Simulation summary

1. ruthenium(VIII) oxide in C2/c, #15: r2SCAN+D3(BJ) cell volume per atom 14.5 A^3/atom
2. V2Nb5 in I4/mmm, #139, (001)-plane biaxial strain: -2.4%: SevenNet-l3i5 (machine-learned potential) cell volume per atom 16.6 A^3/atom
3. Co5Cr in Cmmm, #65: r2SCAN meta-GGA calculated E_g 0.00 eV
4. Ag4Au3Sr2 in Fmmm, #69, [001] axis strained by +1.5%, remaining dimensions unchanged: r2SCAN meta-GGA average nearest-neighbor distance ⟨d_NN⟩ 2.892 Å, min. Sr–1NN distance 3.281 Å, largest Sr–ligand distance in the first coordination shell 3.850 Å
5. MgHg2S3 in P-3m1: DFT (PBEsol) (remark: doubtful: the average over energy may be far from the value at the Fermi level itself, and can even change the other way) N(E) within ~0.2 eV of E_F 0.339 states/eV per atom
6. Pb4SSe3 in R-3m, #166: revPBE0 calculated E_g 1.41 eV
7. Cd2AgMgTe4 in Ama2, #40: r2SCAN meta-GGA incompressibility 40 GPa
8. Ni4Au3 in I4/mmm, spins ferromagnetic: DFT-LDA magnetic moment per atom 0.27 μB/atom
9. Si5CSn4 in R3m, -0.5% biaxial strain in the (11-20) plane: DFT-LDA N(E) within ~0.2 eV of E_F 0.078 states/eV per atom
10. CuAuO in P21/m, #11, (100)-plane biaxial strain: +0.5%: HSE06 hybrid DFT largest O–ligand distance in the first coordination shell 2.062 Å
11. Cu2Sr2O5 in Pbam, #55, uniaxially strained by -1.2% along [100]: HSE06 hybrid DFT (remark: doubtful) calculated smallest valence-to-conduction band gap at the same k-point 0.729 eV
12. In7P2As4Sb in R3m, at 4 GPa: r2SCAN meta-GGA change in cell volume -5.886 %
13. SnRb2ClBr5 in I4mm, #107: PET-OMAD-S (machine-learned potential) heat of formation -1.37 eV/atom
14. Hf6NO in R-3, #148, 6 GPa: HSE06 hybrid DFT cell volume per atom 16.8 A^3/atom
15. ZnCdSSe in P63mc, #186, (10-10)-plane biaxial strain: -2%: HSE06 hybrid DFT calculated E_g 2.27 eV; vs expt.: Cd0.5Zn0.5S0.5Se0.5 (wurtzite, P63mc): band gap 2.43 eV (film, 300 K, optical transmission)
16. ZnAl2Mg2S6 in C2/m, #12: BEEF-vdW calculated smallest valence-to-conduction band gap at the same k-point 2.047 eV
17. CsScTe2 in P63/mmc, on the lattice of RbScTe2: r2SCAN meta-GGA elastic stiffness c13 30.30 GPa, elastic stiffness c33 76.15 GPa, elastic stiffness c44 28.07 GPa, isotropic Poisson ratio (VRH) 0.279, longitudinal sound velocity v_l (polycrystalline) 3.632 km s⁻¹, polycrystalline transverse sound velocity 2.010 km s⁻¹
18. C9H5N in P-1, #2, 1 GPa: HLE16 (remark: doubtful) hole effective mass (harmonic mean over directions) 4.990 m0
19. Hf2RuPdP2 in P-4m2: TPSS heat of formation -0.70 eV/atom
20. ZnHg3Mg2S6 in P3m1, #156: TASK calculated smallest valence-to-conduction band gap at the same k-point 1.568 eV
21. HfFe2 in Fd-3m, spins parallel: DFT (PBEsol) cell volume per atom 13.5 A^3/atom
22. CH2ClI in Pna21, at 2 GPa: r2SCAN+D3(BJ) cell volume per atom 16.9 A^3/atom; vs expt.: CH2ClI (Pna21) at ambient pressure: volume 20.71 Å³/atom (180 K, diffraction)
23. Nb2Re2S5Te3 in P3m1, -1% biaxial strain in the (0001) plane: DFT-LDA N(E) within ~0.4 eV of E_F 0.721 states/eV per atom
24. KTO in Pnma, #62, 3 GPa: SG4 hole effective mass (harmonic mean over directions) 1.799 m0
25. Ag4Mg6Ba in P-6m2, #187, +6.75% shear, axes [11-20] and [0001]: HSE06 hybrid DFT calculated E_g 0.00 eV
26. AlW4Mo5 in P4/mmm, #123: DFT (PBEsol) (remark: without LO-TO splitting) highest optical phonon frequency at Γ 312 1/cm
27. Bi2PbLa in P4/mmm, #123: r2SCAN meta-GGA incompressibility 52 GPa
28. Ag3Pt4Ir in P3m1, #156, (0001)-plane biaxial strain: +1.5%: DFT (PBEsol) (remark: doubtful) magnetic moment per atom 0.03 μB/atom
29. WSb2 in I4/mcm, #140: SevenNet-l3i5 (machine-learned potential) heat of formation 0.26 eV/atom
30. AlInTe2 in Pnma, #62: HSE06 hybrid DFT calculated smallest valence-to-conduction band gap at the same k-point 0.353 eV
31. SnAl2I6 in R3, #146: r2SCAN+D3(BJ) heat of formation -0.84 eV/atom
32. Sn3Se2Te in Cmc21: SOGGA (remark: doubtful: it includes the strain energy of another functional's geometry) structural energy difference relative to the P-3m1 form 162.9 meV/atom